DFT results

According to HSE, TaLaN₂O in P2₁/m has a lattice constant a of 5.863 Å, a lattice constant b of 3.917 Å and a lattice constant c of 8.122 Å. At the r2SCAN+D3(BJ) level, sulfur-site phosphorus (site 1 of 4) in Zr₂Hf₃S₈Te₂ in P3̄m1 (1 in 32) shows a lattice constant a of 3.695 Å, a lattice constant c of 30.53 Å, a mean distance from the doped site to its 3 nearest neighbours of 2.509 Å and a change in volume per atom of -0.007 %. At the GGA-PBEsol level, EuRbS₂O₈ in C2/c shows a lattice constant a of 13.55 Å, a lattice constant b of 5.398 Å and a lattice constant c of 9.516 Å. At the HSE level, MgSc6HfO12 in C2 shows a lattice constant a of 11.85 Å, a lattice constant b of 8.635 Å and a lattice constant c of 5.827 Å. According to HSE, Mn₂Na₃SbO₆ in C2/m has a lattice constant a of 5.493 Å, a lattice constant b of 9.481 Å and a lattice constant c of 5.711 Å. Measurements on Mn2Na3SbO6 (C2/m) find a = 5.49, b = 9.484, c = 5.711 Å (298 K, powder X-ray diffraction, on the paper's own axes). At the r²SCAN level, Al₂Cr₂V₃ in R3̄m (remark: doubtful) shows a lattice constant a of 4.264 Å, a lattice constant c of 18.30 Å, a density of 5.372 g/cm³, a mean distance to the nearest neighbour of 2.514 Å and a shortest distance between two atoms of 2.453 Å. At the HSE level, Al₅N₃As₂ in C2 shows a lattice constant a of 10.68 Å, a lattice constant b of 4.862 Å, a lattice constant c of 7.626 Å, a density of 3.812 g/cm³, a mean distance to the nearest neighbour of 2.017 Å and a β of the conventional cell of 134.0 °. At the GGA-PBEsol level, sulfur-site oxygen (next to 4 Sn and 2 Sr) in SnSrS₂ in Pmc2₁ (1 in 16) shows a lattice constant a of 4.116 Å, a lattice constant b of 4.192 Å, a lattice constant c of 11.69 Å, a mean distance from the doped site to its 6 nearest neighbours of 2.813 Å and a change in volume per atom of -1.629 %.